Simulation summary

crystal	space group	expt.	method	theoretical bandgap [eV]
BIBO (BiB3O6)	-	band gap = 4.55 eV (single crystal)	HSE06	5.3
AlO(OH)	Cm	-	PBE0	8.6
LiNH2	Fddd, orthorhombic	-	HSE06	4.6
Na2Li3AuSb2	P63/mmc, hexagonal	-	HSE06	0.6
NaLi2Zn3P3	R3m, rhombohedral	-	HSE06	1.9
HgCdAsI	P2/m, monoclinic	-	HSE06	1.9
La3AsO6	P1	-	HSE06	3.9
MnO	P3	MnO (manganosite, Fm-3m): band gap = 3.6 eV	r2SCAN+U	0.3
Sr2Cd2P2Te	R-3m, rhombohedral	-	DD-r2SCANH with spin-orbit coupling	1.6
cristobalite-like GeSe2	I-42d, tetragonal	GeSe2 (amorphous): optical gap = 2.25 eV	HSE06	2.4
K2Cu4S3	P63/mcm	-	HSE06	1.1
ordered ZnGa0.5Al0.5Te2	Ama2, orthorhombic	-	HSE06	2.4